{"formula": "tetragonal ZnAgCs2F6", "sg": "#136", "xc": "r²SCAN", "theoretical least direct gap [eV]": 0.75}
{"formula": "monoclinic NbMg2N3", "sg": "#15", "xc": "HSE06", "theoretical least direct gap [eV]": 1.72}
{"formula": "monoclinic PtPb2Br6", "sg": "#14", "xc": "HSE06", "theoretical least direct gap [eV]": 2.57}
{"formula": "NaCuSe", "sg": "P63/mmc", "xc": "HSE06+D3", "theoretical least direct gap [eV]": 1.44, "density [g/cm³]": 5.04, "energy above competing phases [meV/atom]": 16}
{"formula": "cubic WNaCs2Cl6", "sg": "#225", "xc": "r2SCAN+rVV10", "theoretical least direct gap [eV]": 2.24}
{"formula": "monoclinic W2BiLiO8", "sg": "#13", "xc": "r2SCANh", "theoretical least direct gap [eV]": 3.37, "theoretical band gap with spin-orbit coupling [eV]": 2.87, "density [g/cm³]": 7.79, "energy above competing phases [meV/atom]": 1}
{"formula": "monoclinic MgGe2F6", "sg": "#15", "xc": "PBE", "theoretical least direct gap [eV]": 4.98}
{"formula": "β-PtI2", "sg": "P21/c", "xc": "HSE06", "theoretical least direct gap [eV]": 2.09}
{"formula": "vacancy-ordered double perovskite PtCs2Cl6", "xc": "HSEsol", "theoretical least direct gap [eV]": 3.51, "density [g/cm³]": 4.15, "energy above competing phases [meV/atom]": -190, "experimental value": "optical gap = 2.16 eV (powder), density = 4.197 g/cm³"}
{"formula": "Na2InSb", "sg": "Fm-3m", "xc": "HSE06", "theoretical least direct gap [eV]": 0.19}
{"formula": "monoclinic PtMgS2", "sg": "#12", "xc": "HSE06", "theoretical least direct gap [eV]": 2.42}
{"formula": "orthorhombic Li3P2O2N3", "sg": "#36", "xc": "HSE06", "theoretical least direct gap [eV]": 7.20}
{"formula": "orthorhombic Li4SiS4", "sg": "#62", "xc": "HSE06", "theoretical least direct gap [eV]": 4.44}
{"formula": "monoclinic CdNaRbO2", "sg": "#15", "xc": "HSE06", "theoretical least direct gap [eV]": 2.57}
{"formula": "monoclinic Cu2GeSe3", "sg": "#9", "xc": "HSE06", "theoretical least direct gap [eV]": 0.46, "experimental value": "band gap = 0.81 eV (300 K, optical absorption edge)"}
{"formula": "Li2FeSiO4", "sg": "P21/m", "xc": "r2SCAN+U", "theoretical least direct gap [eV]": 3.51}
{"formula": "rhombohedral FeMnSe2", "sg": "#160", "xc": "HSE06", "theoretical least direct gap [eV]": 2.92}
{"formula": "Cu3MgBr5", "sg": "Cm", "xc": "r2SCAN+rVV10", "theoretical least direct gap [eV]": 1.00}
{"formula": "Ba2ZrSnO6", "sg": "Fm-3m", "xc": "HSEsol", "theoretical least direct gap [eV]": 6.23, "theoretical band gap with spin-orbit coupling [eV]": 6.18, "density [g/cm³]": 6.88, "energy above competing phases [meV/atom]": -11, "experimental value": "BaZr0.5Sn0.5O3 (alloy, Pm-3m): band gap = 4.2 eV (UV-vis diffuse reflectance at room temperature)"}
{"formula": "triclinic Sn2LiCsS5", "sg": "#1", "xc": "HSE06", "theoretical least direct gap [eV]": 2.49}
{"formula": "tetragonal TiLi4Se4", "sg": "#121", "xc": "r2SCANh", "theoretical least direct gap [eV]": 3.38, "density [g/cm³]": 3.08, "energy above competing phases [meV/atom]": 21}
{"formula": "triclinic Mg2V2O8H3", "sg": "#1", "xc": "HSE06", "theoretical least direct gap [eV]": 2.77}
{"formula": "orthorhombic VCoO4", "sg": "#63", "xc": "r²SCAN", "theoretical least direct gap [eV]": 1.23}
{"formula": "KAuBr4", "sg": "P21/c", "xc": "HSE06", "theoretical least direct gap [eV]": 2.45}